At the HSE06 hybrid DFT level, the S_Cl defect in K₄HClBr₂ [P2/m] (1 in 4) shows a computed widest DOS gap near the Fermi level E_F of 3.619 eV, a computed E_gap (HOMO-LUMO) of 1.133 eV and a net spin magnetic moment per cell of 1 μ_B. According to B3LYP, the P_O defect in calcite (calcium carbonate) (1 in 24) has a computed widest DOS gap near the Fermi level E_F of 2.598 eV, a computed E_gap (HOMO-LUMO) of 2.527 eV, a net spin magnetic moment per cell of 1 μ_B and a maximum local spin moment of 0.241 μ_B. According to DFT-LDA, chalcopyrite AgAlS2 [I-42d] has a computed widest DOS gap near the Fermi level E_F of 1.753 eV and a computed E_gap (HOMO-LUMO) of 1.753 eV. Experiment gives it a band gap of 3.19 eV (single crystal, 300 K, thermoreflectance). According to HSE06 hybrid DFT, the neutral Va_Ga defect (site 1 of 3) in InGa₃AlN₅ (indium gallium aluminum nitride) [R3m] (40-atom cell) has a computed widest DOS gap near the Fermi level E_F of 1.282 eV, a computed E_gap (HOMO-LUMO) of 1.282 eV, a net spin magnetic moment per cell of 3 μ_B and a maximum local spin moment of 0.679 μ_B. According to HSE06 hybrid DFT, the neutral Va_Cl defect in Fr₂NaFeCl₆ (francium sodium iron chloride) [Fm3̄m] (30-atom cell) has a computed widest DOS gap near the Fermi level E_F of 0.916 eV, a computed E_gap (HOMO-LUMO) of 0.686 eV, a net spin magnetic moment per cell of 14 μ_B and a maximum local spin moment of 4.200 μ_B. At the N12 level, a neutral Ag vacancy in AgBiSBr2 [Cmcm] (30-atom cell) shows a computed widest DOS gap near the Fermi level E_F of 0.750 eV and a computed E_gap (HOMO-LUMO) of 0.000 eV. According to HISS, the Ba_Ca defect in calcium fluoride (CaF₂) [Pnma] (12.5% Ba) has a computed widest DOS gap near the Fermi level E_F of 10.71 eV and a computed E_gap (HOMO-LUMO) of 10.71 eV. Experimentally, undoped CaF2 (Fm-3m) has a band gap of 12.1 eV (bulk). At the HSE06 hybrid DFT level, the neutral Va_As defect (site 2 of 3) in In₆P₂As₃Sb [C2] (36-atom cell) shows a computed widest DOS gap near the Fermi level E_F of 0.622 eV and a computed E_gap (HOMO-LUMO) of 0.000 eV. At the r2SCAN+rVV10 level, the Ge_O defect (site 1 of 3) in strontium orthostannate (Sr₂SnO₄) [P4₂/ncm] (1 in 16) (remark: doubtful: the moment doesn't fit the electron count, so bands are partly filled on this k-mesh) shows a computed widest DOS gap near the Fermi level E_F of 0.690 eV and a computed E_gap (HOMO-LUMO) of 0.000 eV. Measurements on undoped Sr2SnO4 (Cmce) find an optical gap of 4.6 eV (roughly, at an unstated temperature, by optical absorption). At the HSE06 hybrid DFT level, the Ba_Sr defect (site 1 of 2) in Sr₂CrN₃ (strontium chromium nitride) [P1̄] (1 in 12) shows a computed widest DOS gap near the Fermi level E_F of 1.950 eV and a computed E_gap (HOMO-LUMO) of 1.950 eV. According to DFT-LDA, the O_P defect (site 1 of 3) in AlB₄P₃As₂ [R3m] (1 in 12) has a computed widest DOS gap near the Fermi level E_F of 0.442 eV and a computed E_gap (HOMO-LUMO) of 0.000 eV. According to HSE06 hybrid DFT, the P_O defect (6-fold site) in BaLa₂PdO₅ (barium lanthanum palladium oxide) [P4/mbm] (1 in 20) has a computed widest DOS gap near the Fermi level E_F of 1.718 eV, a computed E_gap (HOMO-LUMO) of 1.044 eV, a net spin magnetic moment per cell of 1 μ_B and a maximum local spin moment of 0.324 μ_B. At the HSE06 hybrid DFT level, the Te_Mo defect in wolframite-type magnesium molybdate [P2/c] (25% Te) shows a computed widest DOS gap near the Fermi level E_F of 4.141 eV and a computed E_gap (HOMO-LUMO) of 4.141 eV. In the lab, undoped MgMoO4 (C2/m) shows a band gap of 4.97 eV (single crystal, optical absorption edge). According to HSE06 hybrid DFT, the neutral Va_P defect (site 2 of 3) in In₃P₂As [C2] (36-atom cell) has a computed widest DOS gap near the Fermi level E_F of 0.572 eV. According to r2SCAN+D3(BJ), the Br_Se defect (3-fold site) in AgSe₃I [Pmna] (1 in 24) has a computed widest DOS gap near the Fermi level E_F of 0.533 eV and a computed E_gap (HOMO-LUMO) of 0.533 eV. According to r2SCAN+D3(BJ), the neutral Va_F defect in Rb₂OsF₂Cl₄ [C2/m] (36-atom cell) has a computed widest DOS gap near the Fermi level E_F of 0.380 eV and a computed E_gap (HOMO-LUMO) of 0.380 eV. According to r2SCAN meta-GGA, Se substituting for Ga (6-fold site) in β-Ga2O3 [C2/m] (1 in 16) has a computed widest DOS gap near the Fermi level E_F of 2.652 eV and a computed E_gap (HOMO-LUMO) of 0.000 eV. Experimentally, undoped Ga2O3 (C2/m) has a band gap of 4.9 eV (direct). According to BLYP, the Cl_Se defect in Cu₂CdSnS₂Se₂ [Fmm2] (1 in 8) has a computed widest DOS gap near the Fermi level E_F of 0.278 eV and a computed E_gap (HOMO-LUMO) of 0.000 eV. At the HISS level, Mg15ReC24 [Cm] shows a computed widest DOS gap near the Fermi level E_F of 1.035 eV, a computed E_gap (HOMO-LUMO) of 1.035 eV and a maximum local spin moment of 0.440 μ_B. According to HSE06 hybrid DFT, the O_Cl defect (site 1 of 3) in CsCaMnCl₆ (cesium calcium manganese chloride) [C2] (1 in 18) (remark: doubtful) has a computed widest DOS gap near the Fermi level E_F of 1.901 eV. At the vdW-DF2 level, the Se_P defect (next to 4 Al) in InGaAl₂P₄ (indium gallium aluminum phosphide) [P222₁] (1 in 16) shows a computed widest DOS gap near the Fermi level E_F of 1.470 eV and a computed E_gap (HOMO-LUMO) of 0.000 eV. At the HSE06 hybrid DFT level, the neutral Va_Ge defect (site 1 of 4) in SnGe₄S₄Te [Cm] (30-atom cell) shows a computed widest DOS gap near the Fermi level E_F of 0.421 eV and a computed E_gap (HOMO-LUMO) of 0.000 eV. According to vdW-DF-cx, MgHgZn₃Te₅ (magnesium mercury zinc telluride) [Cm] has a computed widest DOS gap near the Fermi level E_F of 0.633 eV and a computed E_gap (HOMO-LUMO) of 0.633 eV. At the RS-DDH level, the Ni_Cu defect in Sr₂CuO₂At [R3̄m] (1 in 4) (remark: doubtful) shows a computed widest DOS gap near the Fermi level E_F of 3.125 eV. According to r2SCAN0, Rb substituting for K (site 2 of 3) in K3WO3F3 [R3] (1 in 12) has a computed widest DOS gap near the Fermi level E_F of 7.190 eV and a computed E_gap (HOMO-LUMO) of 7.190 eV. As measured, undoped K3WO3F3 (monoclinic, Cm) has a band gap of 4.3 eV (298 K, minimum energy of interband transitions). According to HSE06 hybrid DFT, Co substituting for Cd in chalcopyrite CdSnP2 [I-42d] (1 in 8) has a computed widest DOS gap near the Fermi level E_F of 1.211 eV, a computed E_gap (HOMO-LUMO) of 1.211 eV, a net spin magnetic moment per cell of 3 μ_B and a maximum local spin moment of 2.527 μ_B. Measurements on undoped CdSnP2 (chalcopyrite, I-42d) find a band gap of 1.17 eV (298 K, direct). At the r2SCAN0 level, BaLa₂ZnS₅ (barium lanthanum zinc sulfide) [I4/mcm] shows a computed widest DOS gap near the Fermi level E_F of 3.262 eV and a computed E_gap (HOMO-LUMO) of 3.262 eV. According to r2SCAN50, the neutral Va_Al defect (site 1 of 2) in ScGa₃Al₂N₆ (scandium gallium aluminum nitride) [R3] (48-atom cell) (remark: doubtful) has a computed widest DOS gap near the Fermi level E_F of 3.721 eV. According to r2SCAN meta-GGA, Pt substituting for In in CdIn2O4 [I41/amd] (1 in 8) has a computed widest DOS gap near the Fermi level E_F of 1.025 eV and a computed E_gap (HOMO-LUMO) of 0.000 eV. At the DFT (PBEsol) level, a neutral Mg interstitial in RbMgH2F [P4/mmm] (40-atom cell) shows a computed widest DOS gap near the Fermi level E_F of 1.863 eV and a computed E_gap (HOMO-LUMO) of 0.725 eV. At the HSE06 hybrid DFT level, the Sc_La defect in monoclinic lanthanum tantalate (1 in 4) shows a computed widest DOS gap near the Fermi level E_F of 5.159 eV and a computed E_gap (HOMO-LUMO) of 5.159 eV. At the HSE06 hybrid DFT level, Hg substituting for Cd (site 1 of 2) in CdZnS2 [Cm] (1 in 8) shows a computed widest DOS gap near the Fermi level E_F of 2.392 eV and a computed E_gap (HOMO-LUMO) of 2.392 eV.